DFT results

When the neutral point defect V<sub>I</sub> in AgCu<sub>2</sub>I<sub>4</sub> in P-42m (28-atom cell) is calculated with vdW-DF, the density of states within about 0.4 eV of the Fermi level is 0.713 states/eV per atom.
When the (0001) NpBr<sub>3</sub> surface in P6<sub>3</sub>/m (4.4 Å film) is calculated with GGA-PBEsol, the largest spin moment on one atom is 3.741 μB.
When CaSbF<sub>6</sub> in R-3 is calculated with GGA-PBEsol, the energy of formation is -2.8 eV/atom.
We ran PET-MAD-S 1.6+D3(BJ) (machine-learned potential) on In<sub>2</sub>Te<sub>4</sub>S in C2/m and found that its bulk modulus is 22 GPa.
We ran r2SCAN+rVV10 on the (010) surface of Ti2VSi2Ge in Cmmm (6.4 Å film) (remark: doubtful) and found that its density of states within about 0.2 eV of the Fermi level is 0.607 states/eV per atom, its spin polarisation near the Fermi level is -6.55 % and its largest spin moment on one atom is 1.319 μB.
When ScSbSe<sub>3</sub> in R3m is calculated with DFT-LDA, the lowest optical phonon at the zone centre (negative if imaginary) is 59.36 cm⁻¹.
When Mg<sub>3</sub>Ir<sub>2</sub>RhIn<sub>3</sub> in P-62m is calculated with GGA-PBEsol, the volume is 17 Å³/atom.
We ran HSE on Ca<sub>6</sub>La<sub>3</sub>AlGa<sub>2</sub>N<sub>3</sub> in C2/m and found that its volume is 24 Å³/atom.
When a two-dimensional structure of CdSn<sub>2</sub>O<sub>2</sub>Br<sub>2</sub> in C2/m (3 layers) is calculated with rVV10, the cleavage energy is 0.4 J/m2.
We ran r²SCAN on γ-FeSi<sub>2</sub> and found that its volume is 13 Å³/atom. As measured, FeSi2 (P4/mmm) has a volume of 12.47 Å³/atom (diffraction).
When the point defect Al<sub>Pt</sub> (next to 5 Ag and 3 Pt) in Sr<sub>2</sub>Pt<sub>5</sub>Ag<sub>5</sub> in Pmmm (1 in 10) is calculated with DFT-LDA, the density of states within about 0.4 eV of the Fermi level is 0.368 states/eV per atom.
When the (110) YGe<sub>3</sub> surface in Cmcm (11.8 Å film) is calculated with r²SCAN, the surface energy is 1.1 J/m2.
We ran HSE on the neutral point defect Li<sub>i</sub> in Cu<sub>2</sub>Ti<sub>3</sub>O<sub>8</sub> in C2/m (26-atom cell, from the pure elements) (remark: not the ground state; doubtful: it includes the strain energy of another functional's geometry) and found that its defect formation energy is -2.0 eV.
We ran r²SCAN on the (110) TiRuRhAl surface in F-43m (10.6 Å film) and found that its surface energy is 2.7 J/m2.
When the neutral point defect Mo<sub>W</sub> in Ta<sub>6</sub>WMo in I4/mmm (32-atom cell, from the pure elements) is calculated with GGA-PBEsol, the defect formation energy is -0.2 eV.
When Co<sub>5</sub>In<sub>2</sub>Ni in Cm is calculated with r²SCAN, the density of states within about 0.4 eV of the Fermi level is 0.848 states/eV per atom, the spin polarisation near the Fermi level is -63.16 % and the largest spin moment on one atom is 2.127 μB.
We ran r²SCAN on the point defect P<sub>C</sub> in Cs<sub>2</sub>MnFeC<sub>6</sub>N<sub>6</sub> in I4/mmm (1 in 12) and found that its density of states within about 0.4 eV of the Fermi level is 0.081 states/eV per atom, its spin polarisation near the Fermi level is -39.39 %, its net spin moment of the cell is 1 μB and its largest spin moment on one atom is 0.954 μB.
We ran DFT-LDA on the point defect Pt<sub>Ni</sub> in TiNiSb in F-43m (1 in 8) and found that its density of states within about 0.4 eV of the Fermi level is 1.322 states/eV per atom.
When the neutral point defect Sb<sub>Se</sub> (site 1 of 4) in a sheet of InSb<sub>5</sub>Se<sub>4</sub>Te<sub>5</sub> (30-atom cell) is calculated with HSE (remark: doubtful), the work function is 5.2 eV.
When a two-dimensional structure of TaSnPtS<sub>6</sub> in Cm (2 layers) is calculated with rVV10, the density of states within about 0.2 eV of the Fermi level is 0.367 states/eV per atom.
We ran HSE on the (110) NbRh<sub>2</sub>Al surface in P4/mmm (4.1 Å film) and found that its calculated band gap is 0.0 eV.
We ran mBEEF on Ti<sub>10</sub>Ga<sub>6</sub>C in P-31m and found that its density of states within about 0.4 eV of the Fermi level is 0.871 states/eV per atom.
When the neutral point defect Cu<sub>Al</sub> in CuAlGe in F-43m (24-atom cell, from the pure elements) is calculated with r²SCAN, the defect formation energy is 0.5 eV.
When Ti2Sn in Pnma is calculated with r²SCAN, the energy of formation is -0.4 eV/atom.
We ran MACE-MPA-0 (machine-learned potential) on MgHf<sub>4</sub>Zn in P4/mmm and found that its energy of formation is -0.1 eV/atom.
When CuAg<sub>3</sub>Br<sub>2</sub>Cl<sub>6</sub> in Cm is calculated with r2SCAN+D3(BJ) (remark: doubtful: a missing or small moment may come from starting with too little spin, or none), the density of states within about 0.4 eV of the Fermi level is 0.622 states/eV per atom.
When the neutral point defect Ge<sub>i</sub> in SnGe<sub>2</sub>Si<sub>5</sub> in P3m1 (48-atom cell) is calculated with DFT-LDA, the density of states within about 0.4 eV of the Fermi level is 0.223 states/eV per atom.
When the (101) Hf<sub>4</sub>IrAs surface in P4/mcc (4.2 Å film) is calculated with r²SCAN, the mean distance to the nearest neighbour is 2.640 Å, the distance between the film's outermost nuclei is 2.878 Å and the shortest distance between two atoms is 2.477 Å.
We ran PET-OMat-S (machine-learned potential) on Cr<sub>2</sub>Hf<sub>2</sub>C<sub>3</sub> in C2/m and found that its shear modulus (Hill average) is 140.8 GPa, its Young's modulus (Hill average) is 350.0 GPa, its Poisson's ratio (Hill average) is 0.243, its longitudinal speed of sound in a polycrystal is 6.398 km/s, its transverse speed of sound in a polycrystal is 3.727 km/s and its elastic Debye temperature is 543.2 K.
We ran GGA-PBEsol on the point defect Li<sub>Pt</sub> in K<sub>3</sub>PtH<sub>5</sub> in P4/mbm (1 in 4) and found that its net spin moment of the cell is 0.999 μB and its largest spin moment on one atom is 0.094 μB.
When Sr<sub>12</sub>AgPt<sub>3</sub> in R-3 is calculated with r²SCAN, the volume is 44 Å³/atom.
We ran GGA-PBEsol on the (111) cubic Mg<sub>2</sub>Ge surface (14.7 Å film) and found that its surface energy is 0.7 J/m2.